First-principles data

La3CuGeS7 (P63) was studied in r2SCAN meta-GGA, where its calculated band gap equals 2.07 eV. In the lab, it shows a band gap of 2.57 eV.
Within DFT-LDA, monoclinic MgP₂O₆ (#5) (compare: structure) is found to have a calculated band gap in LDA of 5.44 eV.
Within r2SCAN meta-GGA, orthorhombic Ba₂AuCdPb₆ (#38) is found to have a formation energy of -0.42 eV per atom.
Within r2SCAN meta-GGA, trigonal AcAl₂Si₂ (#164) is found to have a formation energy of -0.41 eV per atom.
Within Boltzmann equation in PET-OMAD, on a structure that the potential relaxed and DFT didn't, cubic Ba₂MgWO₆ (#225) (temperature: 300) is found to have a mean lattice thermal conductivity at 300 K by the Boltzmann equation in a learned potential of 6.28 W/(m K), a lattice thermal conductivity in its best direction at 300 K by the Boltzmann equation in a learned potential of 6.28 W/(m K), a lattice thermal conductivity in its worst direction at 300 K by the Boltzmann equation in a learned potential of 6.28 W/(m K), a ratio of the best direction's lattice thermal conductivity to the worst's at 300 K by the Boltzmann equation in a learned potential of 1.00, a mean lattice thermal conductivity with one isotope of each element at 300 K by the Boltzmann equation in a learned potential of 6.36 W/(m K) and a mean width of the phonons, as a share of their frequency, at 300 K by the Boltzmann equation in a learned potential of 1.8 %.
Within HSE06 hybrid DFT, corundum-type In₂S₃ is found to have a formation energy of -0.65 eV per atom. As measured, In2S3 (I41/amd) has a formation enthalpy of -356 kJ/mol.
Within r²SCAN, of the electrons alone, LiTlO2 (R-3m) is found to have a refractive index of 2.243 and a birefringence of 0.292.
Within r2SCAN meta-GGA, PaPtCd (P-62m) is found to have a volume of 21.5 Å³ per atom.